[LDA] Mg3Cu2In (P4/mmm), +1.5% biaxial strain in the (001) plane: density of states within about 0.2 eV of the Fermi energy = 0.300 states/eV per atom
[r2SCAN+rVV10] Ba2AsTaO6 (Fm-3m): average electron effective mass = 0.70 m₀
[LDA] Rh2Fe3 (I4/mmm): net magnetization = 2.12 μB/atom [lab value: Fe0.6Rh0.4 (alloy): saturation moment per atom = 2.26 μB (0 K)]
[r²SCAN] chalcopyrite-type ZnSnP2, +2.4% (100) biaxial strain: min. optical phonon freq. at Γ (imag. as negative) = 87.04 cm⁻¹, average lattice thermal conductivity at 300 K = 30.33 W/(m K), κ_lat ⊥ c at 300 K = 29.80 W/(m K), c-axis component of the lattice thermal conductivity tensor at 300 K = 31.40 W/(m K), lattice thermal conductivity (κ_xx + κ_yy + κ_zz)/3 at 300 K with one isotope per element = 34.10 W/(m K) [lab value: unstrained ZnSnP2 (I-42d): thermal conductivity = 4.2 W/(m K) (polycrystal, 300 K, flash thermal diffusivity)]
[HSE06] InAl2P3 (I-4m2), +1% [001] uniaxial strain: calculated bandgap energy = 2.22 eV
[r²SCAN] Ca2MgAsClI2 (Pm): average electron effective mass = 0.38 m₀
[HSE06] SrPtGe3 (I4mm), under an applied pressure of 5 GPa: density of states within about 0.2 eV of the Fermi energy = 0.267 states/eV per atom
[rev-vdW-DF2] SnI4 (P-43m): mean atomic volume = 44.9 A^3/atom [lab value: SnI4 (Pa-3): volume = 46.07 Å³/atom (diffraction)]
[PET-OMAD-S (machine-learned potential)] stannite Cu2HgGeS4 (I-42m), -0.5% biaxial strain in the (110) plane (remark: without LO-TO splitting): highest-frequency Γ mode without LO–TO splitting = 366 cm⁻¹
[r²SCAN] TiNbMo2O6 (R3): density of states within about 0.2 eV of the Fermi energy = 0.199 states/eV per atom, spin polarisation in the vicinity of the Fermi level = -90.15 %, highest spin moment of any atom = 1.401 μB
[PBEsol0] InMnGaF6 (P312): elastic stiffness c44 = 9.39 GPa, highest spin moment of any atom = 4.448 μB, Poisson's ratio (Voigt–Reuss–Hill average) = 0.358, v_L (polycrystal) = 3.667 km/s, speed of sound (shear waves, polycrystal) = 1.724 km/s, Debye characteristic temperature from elastic data = 227.6 K
[r²SCAN] Sc3Ru2Au (Cmmm): ρ = 8.628 g/cm3, nearest-neighbor distance averaged over all atoms = 2.755 Å, lattice constant a = 4.589 Å, lattice constant b = 13.56 Å, unit-cell parameter c = 3.303 Å, average distance from the Au site to its 8 nearest neighbors = 2.858 Å
[GGA-PBEsol] Hf2W3CN4 (P3m1): elastic stiffness c33 = 738.3 GPa, elastic stiffness c44 = 187.1 GPa, Poisson's ratio (Voigt–Reuss–Hill average) = 0.239, v_L (polycrystal) = 6.392 km/s, speed of sound (shear waves, polycrystal) = 3.745 km/s, Debye characteristic temperature from elastic data = 561.6 K
[GGA-PBEsol] Ba2PtGa (R3m) (remark: without LO-TO splitting): highest-frequency Γ mode without LO–TO splitting = 177 cm⁻¹
[r²SCAN] Ag2CO3 (P2_1/m), under an applied pressure of 2.5 GPa: lattice constant a = 3.090 Å, lattice constant b = 9.574 Å, unit-cell parameter c = 4.847 Å, ρ = 6.389 g/cm3, nearest-neighbor distance averaged over all atoms = 1.598 Å, shortest C–X distance (X in the first shell) = 1.280 Å [lab value: Ag2CO3 (P21/m): a = 4.852, b = 9.549, c = 3.254 Å (295 K, synchrotron X-ray powder diffraction, on the paper's own axes); Ag2CO3 (P21/m) at ambient pressure: density = 6077 kg/m³, or 6.077 g/cm³ (298 K)]
[HSE06] ordered Cd2Sn0.5Si0.5O4 (F-43m) (remark: doubtful: it includes the strain energy of another functional's geometry): heat of formation = -1.52 eV per atom
[SCAN+rVV10] Mg2Sc2Cu (I4/mmm): density of states within about 0.4 eV of the Fermi energy = 0.772 states/eV per atom
[MACE-MPA-0 (machine-learned potential)] Ta4Pt (Fmmm): highest zone-center phonon frequency of the computed cell = 150.6 cm⁻¹
[MS-B86bl] ordered MgBiS2I0.5Br0.5 (Cm): heat of formation = -0.80 eV per atom
[r²SCAN] Nb4Rh4Sn3Sb (P-43m), -1% biaxial strain in the (111) plane: density of states within about 0.4 eV of the Fermi energy = 0.858 states/eV per atom, strain energy E_s = 3.205 meV/atom, direction-averaged in-plane stress σ_ip (positive for tension) = -2.681 GPa
[HSE06] HfSi5C6 (R3): calculated direct gap E_g,dir = 3.000 eV
[MACE-MPA-0 (machine-learned potential)] YAlO3 (P3m1): shear modulus (VRH average) = 43.48 GPa, E_VRH = 111.0 GPa, elastic stiffness c11 = 259.8 GPa, elastic stiffness c12 = 105.3 GPa, elastic stiffness c13 = 29.02 GPa, elastic stiffness c33 = 73.82 GPa
[HSE06] Rb3LaCl6 (R-3): lattice constant a = 8.239 Å, unit-cell parameter c = 19.92 Å, ρ = 2.586 g/cm3, nearest-neighbor distance averaged over all atoms = 2.945 Å
[PET-OMat-S (machine-learned potential)] VNb4 (C2/m): mean atomic volume = 17.4 A^3/atom